Calculated properties

- NaSmP₂S₆ (P2₁/c): r2SCAN+D3 ΔH_f -1.12 eV per atom
- Na₂Ti₂As₂O (I4/mmm): HSEsol ΔH_f -1.41 eV per atom
- A15 Mo₃Al (Pm3̄n): r2SCAN0 ΔH_f -0.27 eV per atom
- Nd₃Te₄ (I4̄3d): AM05 ΔH_f -1.44 eV per atom
- ThCr2Si2-type BaPd2As2 (I4/mmm): LAK ΔH_f -0.74 eV per atom
- oldhamite (CaS): r2SCAN+rVV10 ΔH_f -2.48 eV per atom [lab value: formation enthalpy -480 kJ/mol (298 K)]
- Li₂In₂GeSe₆ (Cc): DFT-LDA ΔH_f -0.66 eV per atom
- Ba5In4Te4S7 (Imm2): BEEF-vdW ΔH_f -1.37 eV per atom